NaPbFe₂O₆ (sodium lead iron oxide) (Fm3̄m, No. 225) / r2SCAN / theoretical bandgap energy 0.00 eV
Tl3B2Cl9 (P-1) / r2SCAN+rVV10 / enthalpy of formation -1.15 eV atom⁻¹
BaCu2O2 (Pna21) / r2SCAN / theoretical minimum direct band gap 2.08 eV
TbMgZn intermetallic (P6̄2m, No. 189) / PBE / enthalpy of formation -0.28 eV atom⁻¹
Cs₃AlO₃ (cesium aluminum oxide) (P2₁/c, No. 14), gap: G0W0, wavelength: 589, thickness: 500 / r2SCAN with independent particles and G0W0's gap, at long wavelengths / static refractive index in the independent-particle approximation 1.72 / static birefringence Δn (IPA) 0.011
Li₂MnF₅ (lithium manganese fluoride) (C2/c, No. 15) / PBE / theoretical bandgap energy 1.39 eV
Rb₂CaPbBr₆ (rubidium calcium lead bromide) (P4/m, No. 83) / r2SCAN+rVV10 / enthalpy of formation -1.81 eV atom⁻¹
iron arsenide (FeAs) (P6₃/mmc, No. 194) / r2SCAN / enthalpy of formation -0.06 eV atom⁻¹; vs expt.: FeAs (westerveldite, Pnma): formation enthalpy = -43.51 kJ/mol, or -0.2255 eV/atom (298.15 K)
Mn₃Ti₃O₈ (manganese titanium oxide) (P2/c, No. 13) / r2SCAN+U / enthalpy of formation -2.73 eV atom⁻¹
Mn₂ReTcO₆ (manganese rhenium technetium oxide) (R3, No. 146) / r2SCAN / magnetic moment per atom 0.00 Bohr magnetons per atom
SrEu₂Cl₆ (strontium europium chloride) (Immm, No. 71) / r2SCAN / ρ_calc 3.96 g/cm^3 / energy relative to the most stable decomposition products 6 meV/atom / cohesion energy 4.33 eV atom⁻¹
Li₂CrO₃ (lithium chromium oxide) (C2/c, No. 15) / r2SCAN+U / enthalpy of formation -2.20 eV atom⁻¹
LiYb₂Cl₆ (lithium ytterbium chloride) (P3̄1m, No. 162) / r2SCAN / enthalpy of formation -2.48 eV atom⁻¹
Rb₂Hg₃S₄ (rubidium mercury sulfide) (Ibam, No. 72) / r2SCAN+rVV10 / cell volume per atom 27.3 Å^3/atom
Co₅N (cobalt nitride) (I4/m, No. 87) / r2SCAN / maximum magnetic moment on an individual atom 1.77 μ_B / μ_0M_s 1.61 T / unsigned degree of spin polarisation at E_F 36 % / E(lowest non-FM order) − E(FM) 75 meV per magnetic atom
Rb4Sc5S10 (C2/m) / r2SCAN / cell volume per atom 25.3 Å^3/atom
barium iodide (BaI₂) (P4₂/mnm, No. 136) / PBE / enthalpy of formation -1.79 eV atom⁻¹; vs expt.: BaI2 (Pnma): formation enthalpy = -602 kJ/mol, or -2.08 eV/atom (298 K)
Li2CoS2 (I212121) / r2SCAN / ρ_calc 2.68 g/cm^3 / energy relative to the most stable decomposition products 69 meV/atom / cohesion energy 3.80 eV atom⁻¹
K2U3O10 (I4/mmm) / r2SCAN+U / enthalpy of formation -2.93 eV atom⁻¹
CoPtO₄ (cobalt platinum oxide) (P2₁/c, No. 14) / r2SCAN / enthalpy of formation -0.77 eV atom⁻¹
RbNiBr3 (P63/mmc) / r2SCAN+rVV10 / theoretical bandgap energy 2.06 eV
Li₃ScB₂O₆ (P2₁/c, No. 14) / the RPA on the volume (on PBEsol's orbitals) / equilibrium volume V_0 within the random phase approximation (RPA) 9.59 Å^3/atom; vs expt.: volume = 9.69 Å³/atom (293 K, diffraction)
LuInO₃ (lutetium indium oxide) (R3c, No. 161) / r2SCAN / magnetic moment per atom 0.00 Bohr magnetons per atom
Li₂Ba₂ZnAs₄ (lithium barium zinc arsenide) (Ibam, No. 72) / HSE06 / theoretical bandgap energy 0.54 eV
Sr₂MnVO₆ (strontium manganese vanadium oxide) (Fm3̄m, No. 225) / r2SCAN+U / enthalpy of formation -2.74 eV atom⁻¹
LiYbAs (lithium ytterbium arsenide) (P6̄2m, No. 189) / r2SCAN / ρ_calc 7.02 g/cm^3 / energy relative to the most stable decomposition products -52 meV/atom / cohesion energy 3.36 eV atom⁻¹ / density of states at the Fermi level 0.12 per eV per atom
Na₄LiF₅ (sodium lithium fluoride) (C2/m, No. 12) / DD-r2SCANH / theoretical bandgap energy 13.38 eV
NaHf2N3 (Cmc21) / PBE / ρ_calc 7.23 g/cm^3 / energy relative to the most stable decomposition products 42 meV/atom / cohesion energy 6.23 eV atom⁻¹
YbOCl (Pmmn) / r2SCAN+rVV10 / ρ_calc 6.01 g/cm^3 / energy relative to the most stable decomposition products 77 meV/atom / cohesion energy 5.21 eV atom⁻¹
PdSeS (Pca2₁, No. 29) / vdW-DF3-opt2 / cell volume per atom 20.2 Å^3/atom
NaAlCrF₆ (sodium aluminum chromium fluoride) (C2/c, No. 15) / r2SCAN+U / cell volume per atom 12.4 Å^3/atom
AlLa₂O₃N (I4mm, No. 107) / r2SCAN+D4 / magnetic moment per atom 0.00 Bohr magnetons per atom